Computed values

We ran HSE06@PBE on ordered Mg₀.₅Zn₀.₅O(101̄0) in #166 (film 5.3 angstroms in thickness) and found that its EA is 3.57 eV.

We ran GGA-PBE on GaNO₄(100) in #82 (film 4.5 angstroms in thickness) and found that its EA is 4.20 eV.

We ran DFT-LDA on an atomically thin sheet of beta-H₂CdO₂ (2 layers thick) and found that its EA is 2.38 eV.

When TiAg₄S₄(100) in #121 (film 5.9 angstroms in thickness) is calculated with GGA-PBE, the EA is 4.53 eV.

We ran HSE06@PBE on A-type lanthanum sesquioxide(0001) (film 6.2 angstroms in thickness) and found that its EA is 1.35 eV. In experiments on La2O3 (P-3m1), the electron affinity is 1.9 eV.

When AlGa₂As₂Sb(010) in #8 (film 8.4 angstroms in thickness) is calculated with r²SCAN, the EA is 3.96 eV.

When ordered Mg₀.₇₅Zn₀.₂₅O(112̄0) in #166 (film 7.5 angstroms in thickness) is calculated with HSE, the EA is 2.81 eV.

We ran WC on the (110) surface of rock-salt SrTe in Fm-3m (11.9 Å film) and found that its EA is 2.15 eV. When SrTe (Fm-3m) is measured, the electron affinity is 2.4 eV (temperature dependence of conductivity and thermionic emission).

When the (110) surface of zinc-blende SiGe in F-43m (5.9 Å film, hydrogen-capped) is calculated with HSE, the EA is 2.90 eV.

We ran HSE on ordered Cd₀.₅Hg₀.₅Te(112̄0) in #160 (film 7.1 angstroms in thickness) and found that its EA is 3.92 eV.

We ran PBE+D3(BJ) on an atomically thin sheet of PtSnS₄ in #10 (2 layers thick) and found that its EA is 4.88 eV.

When an atomically thin sheet of Zn₂PI in #160 (1 layer thick) is calculated with DFT-LDA (remark: doubtful), the EA is 3.66 eV.

When a sheet of Sb2S3 in Pnma (1 layer) is calculated with PBE0@PBE, the EA is 3.63 eV.

When Cd₂SnPb₂S₅(112̄0) in #160 (film 8.0 angstroms in thickness) is calculated with GGA-PBEsol, the EA is 3.52 eV.

When a (110) slab of aluminum orthotantalate (AlTaO₄) in #109 (film 4.6 angstroms in thickness) is calculated with LAK, the EA is 3.98 eV.

When a sheet of Sn2SSe in P21/m (2 layers) is calculated with HSE03, the EA is 3.49 eV.

We ran r²SCAN+D3(BJ) on an atomically thin sheet of monoclinic indium(II) selenide in #12 (2 layers thick) and found that its EA is 3.80 eV. Measurements on InSe (layered, R3m) find an electron affinity of 4.45 eV (few layers).

We ran HSE on the (100) surface of α-cristobalite SiO2 in P41212 (10.2 Å film) and found that its EA is 4.50 eV. When SiO2 (phase not stated) is measured, the electron affinity is 0.9 eV.

When an atomically thin sheet of PtSeS is calculated with GGA-PBE, the EA is 4.42 eV.

When ordered Ge₀.₅Si₀.₅O₂(110) in #20 (film 10.0 angstroms in thickness) is calculated with GGA-PBEsol, the EA is 4.48 eV.

We ran r²SCAN+rVV10 on an atomically thin sheet of GST-124 (GeSb₂Te₄) in #160 (1 layer thick) (remark: doubtful) and found that its EA is 4.16 eV.

We ran HSE06@PBE on HfGeTe₄(110) in #36 (film 7.7 angstroms in thickness) and found that its EA is 4.10 eV.

We ran DFT-LDA on cubic scandium(III) nitride(001) (film 6.8 angstroms in thickness) and found that its EA is 3.87 eV.

We ran HSE on ScYN₂(110) in #123 (film 11.8 angstroms in thickness) and found that its EA is 2.70 eV.